Calculated properties

tin diselenide (SnSe2), two-dimensional crystal by AM05 => theoretical band gap 0.78 eV
1T-VTe2 (space group P-3m1) by PBE+D3(BJ) => volume 23.4 Å³ per atom [lab value: VTe2 (C2/m): volume = 24.47 Å³/atom (diffraction)]
GeSi3O8 (space group C2), under uniaxial strain of -1% in the [010] direction by GLLB-SC => hole mass (harmonic mean over directions) 3.080 m_e
SrMnOsO4 (space group I4mm) by MACE-MPA-0 (machine-learned potential) => volume 13.1 Å³ per atom
GST124 (GeSb2Te4) (space group I-4m2), at p = 1 GPa by HSE => theoretical band gap 0.00 eV
InBN2 (space group P3m1) by GGA-PBEsol => energy of formation 0.05 eV per atom
Mg3Zn3Al4N8 (space group C2), under uniaxial strain of -3% in the [010] direction by GGA-PBEsol => energy relative to the unstrained cell 6.143 meV/atom, uniaxial stress, positive in tension -5.864 GPa
PtNiGeSi (space group P21), under uniaxial strain of -2.25% in the [100] direction by PET-OMat-S (machine-learned potential) => volume 14.4 Å³ per atom
Al8P3As5 (space group Amm2), constrained to the Ga8P3As5 lattice by GGA-PBEsol => hole mass (harmonic mean over directions) 0.294 m_e
gamma-CuTi-type ZrAg by EAM (force field) (remark: doubtful: it relaxed to a cell whose proportions differ from the given one's by over 8%) => bulk modulus 110 GPa
LiSb3O8 (space group P21/c), at p = 3 GPa by GGA-PBEsol => theoretical smallest direct gap 1.260 eV
Tl3SbS3 (space group R3m), under uniaxial strain of +2.25% in the [11-20] direction by GGA-PBEsol (remark: without LO-TO splitting) => top optical phonon 304 cm⁻¹ [lab value: unstrained Tl3SbS3 (R3m): highest zone-centre phonon = 326 cm⁻¹ (powder, 77 K, infrared absorption)]